Computed values

B2BaGa2O7 (space group No. 63), indium dopant on a gallium site (In_Ga), substituted fraction x = 1/4
functional: GW (G0W0 from r2SCAN)
calculated largest gap near EF: 6.142 eV
calculated HOMO-LUMO gap: 6.142 eV

ordered Mg0.2Cd0.8S (space group No. 119)
functional: HSE06
calculated largest gap near EF: 2.536 eV
calculated HOMO-LUMO gap: 2.536 eV

lithium manganese(III) oxide (LiMnO2) (space group No. 70)
functional: HSE06
calculated largest gap near EF: 3.580 eV
calculated HOMO-LUMO gap: 3.580 eV
highest spin moment of any atom: 3.446 μB
expt.: LiMnO2 (Pmmn): ordered moment 3.69 μB (for Mn, at 11 K, by neutron diffraction, on a powder)

hafnium trisulfide (HfS3) (space group No. 11), iridium dopant on a hafnium site (Ir_Hf), Ir doping level: 25%
functional: evGW0@r2SCAN
remark: doubtful
calculated largest gap near EF: 1.071 eV
expt.: undoped HfS3 (ZrSe3 type, P21/m): optical gap 1.95 eV (diffuse reflectance spectroscopy)